DFT results

PET-MAD-S 1.6+D3(BJ) (machine-learned potential) run on borazine (BNH2) (remark: without LO-TO splitting) finished: top zone-centre optical mode = 3560 cm⁻¹; vs measured: highest zone-centre phonon 3442 cm⁻¹ (105 K, ATR infrared spectroscopy)
DFT-PBEsol run on Ag2Ti3 (space group I4/mmm, No. 139) (remark: without LO-TO splitting) finished: top zone-centre optical mode = 287 cm⁻¹
MEAM (force field) run on AlNi7 (space group Fm-3m, No. 225) (remark: without LO-TO splitting) finished: top zone-centre optical mode = 406 cm⁻¹
SevenNet-0 (machine-learned potential) run on Au3AgIn3Bi2 (space group C2221) (remark: without LO-TO splitting) finished: top zone-centre optical mode = 124 cm⁻¹